Calculated properties

As measured, unstrained Nb5Cu4Si4 (I4/m) has a volume of 14.38 Å³/atom (diffraction). Calculations on Nb5Cu4Si4 (I4/m) (-0.5% biaxial strain in the (001) plane) with MACE-MPA-0 (machine-learned potential) yield a volume of 14 Å³ per atom.
In experiments on K2Te (Fm-3m), the volume is 45.15 Å³/atom (diffraction). Calculations on K₂Te (P6₃/mmc, no. 194) with PET-OMat-S (machine-learned potential) yield a volume of 39 Å³ per atom.
Calculations on Bi4Te2Se (R-3m) with DFT-PBEsol yield a volume of 32 Å³ per atom.
With DFT-PBEsol, we obtain for ScIn₂YN₄ (P3m1, no. 156) (+1.5% equibiaxial strain in (112̄0)) a volume of 16 Å³ per atom.